{"formula": "orthorhombic chromium(III) vanadate", "case": "+0.8% equibiaxial strain in (010)", "xc": "DFT (PBEsol)", "remark": "not the ground state", "magnetic moment [Bohr magnetons per atom]": 0.50}
{"formula": "Sn2SeTe", "sg": "R-3m", "case": "on the lattice of Pb2SeTe", "xc": "DFT (PBE)", "remark": "doubtful: the gap is so narrow that the bands may be crossed or inverted", "calculated lowest direct band-gap energy E_dir [eV]": 0.131}
{"formula": "trigonal Mg4Ta2S9", "sg": "P-3c1, no. 165", "xc": "DFT (PBEsol)", "Debye temperature from elastic constants [K]": 250.2}
{"formula": "hexagonal ordered Na0.5Li0.5S", "sg": "P63/mmc, no. 194", "xc": "DFT (r2SCAN)", "E_form [eV atom⁻¹]": -1.00}
{"formula": "tetragonal CuAl", "sg": "P4/mmm, no. 123", "xc": "PET-OMat-S (machine-learned potential)", "remark": "doubtful: it relaxed to a cell whose proportions differ from the given one's by over 8%", "VRH shear modulus G [GPa]": 38.38, "isotropic Young's modulus in the Voigt–Reuss–Hill (VRH) scheme [GPa]": 103.3, "single-crystal elastic constant C11 [GPa]": 163.3, "single-crystal elastic constant C12 [GPa]": 99.25, "single-crystal elastic constant C13 [GPa]": 94.38, "single-crystal elastic constant C33 [GPa]": 119.6, "experiment": "CuAl (C2/m): Young's modulus = 155 GPa"}
{"formula": "wurtzite ZnTe", "sg": "P63mc", "xc": "Stillinger-Weber (force field)", "mean atomic volume [Å³ per atom]": 28.4, "experiment": "volume = 27.59 Å³/atom (diffraction)"}
{"formula": "monoclinic MgZn5O6", "sg": "Cm, no. 8", "xc": "DFT (PBE)", "mean atomic volume [Å³ per atom]": 12.4}
{"formula": "PtCuIn", "sg": "F-43m", "xc": "DFT (PBEsol)", "single-crystal elastic constant C44 [GPa]": 16.01, "ν (Hill average)": 0.449, "polycrystalline P-wave velocity [km/s]": 3.582, "S-wave velocity of the polycrystalline material [km/s]": 1.089, "Debye temperature from elastic constants [K]": 142.8}
{"formula": "rhombohedral Cd2AsF", "sg": "R3m, no. 160", "case": "under 2 GPa pressure", "xc": "DFT (LDA)", "remark": "doubtful: it relaxed to a cell whose proportions differ from the given one's by over 8%", "calculated VBM–CBM gap [eV]": 0.00}
{"formula": "α-quartz germanium oxide", "xc": "SCAN", "E_form [eV atom⁻¹]": -1.78, "experiment": "formation enthalpy = -131.7 kcal/mol, or -1.904 eV/atom (quartz type)"}
{"formula": "trigonal Ga2AlNAs2", "sg": "P3m1, no. 156", "xc": "r2SCAN+D3(BJ)", "N(E) within ~0.2 eV of EF [states/eV per atom]": 0.045}
{"formula": "germanium monophosphide", "case": "free-standing 2D crystal", "xc": "HSE06@PBE", "calculated VBM–CBM gap [eV]": 2.30}
{"formula": "hexagonal MoCoCdAl9", "sg": "P-6m2, no. 187", "xc": "PET-OMat-S (machine-learned potential)", "lowest zone-centre optic mode frequency (negative when imaginary) [cm^-1]": -63.49}
{"formula": "trigonal BaMg2P2", "sg": "P-3m1, no. 164", "xc": "DFT (LDA)", "E_form [eV atom⁻¹]": -0.98}
{"formula": "rhombohedral La2FeGaO6", "sg": "R-3, no. 148", "case": "constrained to the La2FeAlO6 lattice", "xc": "DFT (PBE)", "magnetic moment [Bohr magnetons per atom]": 0.50}
{"formula": "Sn2GeSi", "sg": "Pmm2", "xc": "SevenNet-0 (machine-learned potential)", "remark": "doubtful: it relaxed to a cell whose proportions differ from the given one's by over 8%; without LO-TO splitting", "maximum zone-center phonon frequency (no LO-TO splitting) [cm^-1]": 340}
{"formula": "rhombohedral ordered Ga0.5Al0.5N", "sg": "R3m, no. 160", "case": "R3m atomic arrangement with 50% mixed pairs", "xc": "SevenNet-0 (machine-learned potential)", "ΔE relative to the R3m ordered structure (38% unlike pairs) [meV/atom]": 0.157}
{"formula": "hexagonal BeAl", "sg": "P-6m2, no. 187", "case": "under 4 GPa pressure", "xc": "DFT (LDA)", "N(E) within ~0.2 eV of EF [states/eV per atom]": 0.391, "average electron speed at the Fermi level [10⁵ m/s]": 11.32}
{"formula": "tetragonal Mn6IrPtN2", "sg": "P4/mmm, no. 123", "xc": "PET-OMat-S (machine-learned potential)", "E_form [eV atom⁻¹]": -0.33}
{"formula": "CeCuBi", "sg": "F-43m", "xc": "PET-OMat-S (machine-learned potential)", "polycrystalline P-wave velocity [km/s]": 3.326, "S-wave velocity of the polycrystalline material [km/s]": 1.716, "Debye temperature from elastic constants [K]": 193.2}
{"formula": "rhombohedral Cd2Zn3S3Se2", "sg": "R3m, no. 160", "case": "-1.6% equibiaxial strain in (0001)", "xc": "WC", "harmonic mean of the directional hole effective masses [m₀]": 0.339}
{"formula": "LaYAl2S6", "sg": "R32", "case": "+2.4% biaxial strain in the (0001) plane", "xc": "SCAN", "calculated VBM–CBM gap [eV]": 1.79}
{"formula": "hexagonal ordered W0.5Mo0.5Se2", "sg": "P-6m2, no. 187", "xc": "PBE+D3(BJ)", "CBM effective mass [m₀]": 0.49}
{"formula": "trigonal ordered MnS0.5Te0.5", "sg": "P3m1, no. 156", "xc": "hybrid DFT (HSE06)", "maximum site-projected spin moment [μ_B]": 4.350}